| formula | symmetry | system | functional | calculated VBM–CBM gap [eV] | measured |
|---|---|---|---|---|---|
| silver tetracyanoborate (AgBC4N4) | #215 | +0.75% strain applied along the [111] axis | GLLB-SC | 7.35 | - |
| tellurium (Te) | #148 | at 0.5 GPa | PBEsol | 0.00 | Te (trigonal, P3121) at ambient pressure: band gap = 0.32 eV (quoted from earlier literature) |